crystal  space group  expt.  method  average volume per atom [Å^3/atom]
thallium bismuth sulfide  P4/nmm, no. 129  TlBiS2 (R-3m): volume 26.59 Å³/atom (295 K, diffraction)  r²SCAN+rVV10  27
Pd3Bi  Pmma  -  r²SCAN  17
witherite (barium carbonate)  Pnma, no. 62  volume 15.19 Å³/atom (diffraction)  r²SCAN  15
Ba4O2Br6  P63mc, no. 186  -  r²SCAN+rVV10  31
CoLaGe3  I4mm, no. 107  volume 18.67 Å³/atom (diffraction)  r²SCAN  19
CuRhRuZr  F-43m, no. 216  -  LDA  14
sodium hydrosulfide  R3m, no. 160  -  r²SCAN  17
Pd2Cu3Cd4In  R-3m  -  r²SCAN  16
TiAlCsO4  Pna21, no. 33  -  r²SCAN  18
K2Ti(OH)6  R-3  -  r²SCAN  10
BaSrNH  R-3m  -  r²SCAN+rVV10  21
strontium azide  I4/mmm, no. 139  -  r²SCAN  16